According to r2SCAN, CsAlSe2 (space group C2/c) (constrained to the CsGaSe2 lattice) has a B_0 of 14 GPa.

At the AM05 level, Ta2Co3Al3 (space group P4mm) shows a density of states N(E) averaged over approximately E_F ± 0.2 eV of 0.679 states/eV per atom.

According to r2SCAN, Li2HPS4 (space group P1) has a m_h* (harmonic average over directions) of 1.453 mₑ.

According to r2SCAN, ZnAl3AsTe4 (space group P1) has a mass density of 4.635 g/cm3, a mean NN distance of 2.535 Å, a cell length a of 7.262 Å, a cell length b of 7.272 Å, a lattice parameter c of 11.12 Å and a mean distance d_avg of the 4 nearest atoms from the Al site of 2.600 Å.

According to HSE06, Ba2SrWO6 (space group C2/m) has a computed energy gap of 4.31 eV.

According to TPSS, Pb3ZrTi2O9 (space group P4/mmm) (1.5 GPa) has a computed minimum direct band gap of 1.668 eV.

At the EAM (force field) level, TaPd (space group P4/nmm) (-1.5% (001) biaxial strain) (remark: doubtful: it relaxed to a cell whose proportions differ from the given one's by over 8%) shows an energy relative to the unstrained structure of 1.992 meV atom⁻¹ and an average in-plane stress (σ_xx + σ_yy)/2 (tensile > 0) of -1.203 GPa.

At the SevenNet-0+D3(BJ) (machine-learned potential) level, yttrium tantalate (YTaO4) (space group P21) shows a volume of 12.0 Å³/atom. As measured, YTaO4 (P2/c) has a volume of 12.21 Å³/atom (diffraction).

At the WC level, HfWSi (space group P-62m) shows a computed energy gap of 0.00 eV.

According to PET-OMAD-S+D3(BJ) (machine-learned potential), ordered Sc2Se0.5S0.5Te2 (space group Pm) has a B_0 of 40 GPa.

According to MACE-MPA-0 (machine-learned potential), In5GaP3Sb3 (space group P3m1) (remark: without LO-TO splitting) has an ω_max(Γ) of 315 cm-1.

According to LDA, Zr5Pt4Au (space group P4/mmm) (remark: doubtful: it includes the strain energy of another functional's geometry) has an enthalpy of formation of -0.86 eV atom⁻¹.